crystal; space group; system; functional; remark; result; experimental value
trigonal YLuO3; P3m1; -; MACE-MPA-0 (machine-learned potential); -; mean atomic volume 13.3 Å3/atom; -
rhombohedral AlYN2; R3m; -; DFT-PBEsol; -; directional harmonic mean hole mass ⟨1/mh*⟩⁻¹ 2.305 mₑ; -
WC-type TaC; -; -; DFT-PBE; -; mean atomic volume 11.6 Å3/atom; TaC (Fm-3m): volume 11.04 Å³/atom (diffraction)
tetragonal GeSi2; I-4m2; +0.5% biaxial strain in the (001) plane; DFT-PBEsol; -; lowest ω_opt(Γ) (< 0 if imaginary) 93.46 cm⁻¹; -
cubic ThB6; Pm-3m; -0.8% biaxial strain in the (001) plane; DFT-PBEsol; -; mean atomic volume 9.6 Å3/atom; unstrained ThB6 (Pm-3m): volume 9.94 Å³/atom (diffraction)
cubic Ni2SiO4; Fd-3m; no spin; DFT-PBE; -; mean atomic volume 9.5 Å3/atom; Ni2SiO4 (Fd-3m): volume 9.30 Å³/atom (296 K, diffraction)
tetragonal ordered Sr0.5Ca0.5ZrO3; P4/mmm; -; DFT-PBEsol; doubtful: it includes the strain energy of another functional's geometry; enthalpy of formation -3.37 eV atom⁻¹; -
TiN; -; -; rSCAN; -; "N(E) within ~0.2 eV of EF 0.409 states/eV per atom; avg. Fermi velocity vF 7.279 10⁵ m/s"; -
4H-Cu; -; -; DFT-PBEsol; -; "N(E) within ~0.2 eV of EF 0.309 states/eV per atom; GH 57.19 GPa; polycrystalline Young's modulus (Hill) 153.9 GPa; second-order elastic constant C11 256.6 GPa; second-order elastic constant C12 148.5 GPa; second-order elastic constant C13 99.71 GPa"; Cu (fcc, Fm-3m): shear modulus 46 GPa, Young's modulus 130 GPa
monoclinic ordered GaAs0.25P0.25Sb0.5; Pm; -; DFT-PBE; doubtful; "GH 35.23 GPa; polycrystalline Young's modulus (Hill) 86.87 GPa; Poisson's ratio νH in the Hill approximation 0.233; hardness (Vickers, empirical estimate) 5.319 GPa; vL (polycrystal) 4.484 km s⁻¹; S-wave velocity of the polycrystalline material 2.646 km s⁻¹"; -
trigonal NbS2; P-3m1; +3% biaxial strain in the (0001) plane; GFN1-xTB (tight binding); -; calculated Eg 0.00 eV; unstrained NbS2 (2H, P63/mmc): band gap 0 eV (a metal, no gap)
monoclinic V2Cs4S5; Cm; -2.4% biaxial strain in the (010) plane; PET-OMat-S (machine-learned potential); -; mean atomic volume 42.1 Å3/atom; -
trigonal B2AlSb3; P3m1; -; DFT-PBE; without LO-TO splitting; highest Γ-point phonon frequency 568 cm⁻¹; -
monoclinic Zr2HfCo6Si6; C2/m; -1.5% uniaxial strain along [100]; DFT-PBE; -; "N(E) within ~0.4 eV of EF 0.599 states/eV per atom; strain energy 2.670 meV/atom; uniaxial stress (+ tensile, − compressive) -4.009 GPa"; -
rhombohedral SnBaCl4; R-3m; -; rev-vdW-DF2; -; mean atomic volume 29.9 Å3/atom; -
trigonal ordered Hf0.5Zr0.5N; P3m1; -; DFT-PBEsol; -; enthalpy of formation -1.97 eV atom⁻¹; -
rhombohedral ordered Na0.5Li0.5NbO3; R3; +2% biaxial strain in the (0001) plane; CHGNet 0.3.0 (machine-learned potential); -; mean atomic volume 12.4 Å3/atom; -
tetragonal VTa2C3; I4/mmm; +0.75% biaxial strain in the (001) plane; DFT-PBE; -; mean atomic volume 10.7 Å3/atom; -
Mg3Ag4In; R-3m; +1% biaxial strain in the (0001) plane; DFT (r2SCAN); -; "N(E) within ~0.2 eV of EF 0.242 states/eV per atom; strain energy 1.954 meV/atom; average in-plane normal stress (+ tensile, − compressive) 1.665 GPa"; -
MgSiN2; P3m1; -; DFT (LDA); -; bulk modulus K 161 GPa; MgSiN2 (Pna21): bulk modulus 184 GPa (powder)
rhombohedral Nb2Ta2C3Si; R3m; -0.75% uniaxial strain along [0001]; DFT (LDA); -; "a 3.112 angstrom; c-axis lattice parameter 35.12 angstrom; density ρ 10.35 g cm⁻³; mean nearest-neighbour distance 2.242 angstrom; shortest bond length from Si to its first coordination sphere 2.764 angstrom; distance from Si to its farthest first-shell neighbor 3.112 angstrom"; -
cubic Bi; Fm-3m; -; DFT-PBEsol; -; "density ρ 11.48 g cm⁻³; mean nearest-neighbour distance 3.496 angstrom; a 4.945 angstrom; average nearest-neighbor distance at the 12-coordinate Bi site 3.496 angstrom"; Bi (rhombohedral, R-3m): density 9.78 g/cm³ (293 K)
Na2Li2TeSe; R3m; -; DFT-PBEsol; -; "GH 10.07 GPa; polycrystalline Young's modulus (Hill) 26.74 GPa; second-order elastic constant C11 37.32 GPa; second-order elastic constant C12 20.87 GPa; second-order elastic constant C13 18.88 GPa"; -
BAl3N4; Pmm2; -; DFT-PBE; -; "density ρ 3.259 g cm⁻³; mean nearest-neighbour distance 1.748 angstrom; a 2.978 angstrom; b-axis length 5.978 angstrom; c-axis lattice parameter 4.229 angstrom; average nearest-neighbor distance at the 4-coordinate B site 1.674 angstrom"; -